DFT results

r2SCAN run on orthorhombic barium silver fluoride (BaAg2F4) (Pnma, orthorhombic) finished: ΔH_f = -2.4 eV/atom
r²SCAN+DMFT at 600 K with no U on the anions, paramagnetic, from the conductivity under 0.5 eV run on CaRu2O6 (P-31m) (remark: as a metal, which may be false) finished: plasma energy from the DMFT conductivity integrated up to 0.5 eV = 2.29 eV
Boltzmann equation in r²SCAN run on tetragonal magnesium manganese telluride (MgMnTe2) (I-42d, tetragonal), temperature: 300 finished: mean phonon Γ/ω at 300 K (r2SCAN BTE) = 0.99 %, fraction of the phonon thermal conductivity carried by interband tunneling at 300 K (r2SCAN BTE) = 1.58 %
r2SCAN run on orthorhombic hafnium niobium carbide (HfNb2C2) (Immm, orthorhombic), (010) face finished: E_surf = 2.2 J m-2
r2SCAN run on MgHgTe2 (R3m) finished: ΔH_f = -0.6 eV/atom
HSE06 run on cubic thallium gallium fluoride (Tl3GaF6) (Fm-3m, cubic) finished: calculated minimum direct energy gap = 4.13 eV
r²SCAN+rVV10 run on monoclinic niobium oxide (NbO2) (P2_1/c, monoclinic) finished: mean atomic volume = 12 Å3/atom; vs measured: NbO2 (I41/a): volume = 11.72 Å³/atom (diffraction)
crystal optics for second-harmonic generation (r²SCAN's bands, shifted to HSE06's gap) run on hexagonal GaI3O9 (P6_3, hexagonal), wavelength: 1064 finished: birefringent walk-off at the best phase-matching orientation for a 1064 nm pump = 3.1 deg, Δn at 1064 nm = 0.091, min. phase-matched λ_2ω = 366 nm
r²SCAN+U run on monoclinic yttrium nickel fluoride (YNiF5) (C2/c, monoclinic) finished: mean atomic volume = 14 Å3/atom
r2SCAN run on monoclinic lithium molybdenum oxide (Li5MoO5) (C2/m, monoclinic) finished: calculated band gap E_g = 0.0 eV
r2SCAN run on HgTl6 (R-3), (21-31) surface finished: work function Φ = 3.5 eV
r²SCAN+U run on triclinic yttrium manganese tungsten oxide (YMnW2O8) (P-1, triclinic) finished: modulus of elasticity in shear = 52 GPa, Young's modulus E = 139 GPa